1. YAB (YAl3B4O12) (R32), at 8 GPa: HSE06 calculated bandgap energy 7.49 eV; vs expt.: YAl3B4O12 (R32) at ambient pressure: optical gap 7.5 eV (ultraviolet transmission cutoff)
2. cubic Ba2GaNbO6 (Fm-3m): PBEsol calculated bandgap energy 3.36 eV
3. rhombohedral RaSnF6 (R-3): r2SCAN calculated bandgap energy 6.18 eV
4. monoclinic C6H10O6 (C2), at 2 GPa: GW (G0W0 from HSE06) calculated bandgap energy 8.31 eV
5. Ir3Al3Si (R-3m): HSE06 calculated bandgap energy 0.00 eV
6. monoclinic C6Cl4S6Ru2 (C2/m), at 2 GPa: DSH calculated bandgap energy 3.83 eV
7. rhombohedral Ta3In2S6 (R32): HSE06 (remark: doubtful: it relaxed to a cell whose proportions differ from the given one's by over 8%) calculated bandgap energy 0.00 eV
8. tetragonal Pd2CuIn (P4/mmm), -1% biaxial strain in the (110) plane: HSE06 calculated bandgap energy 0.00 eV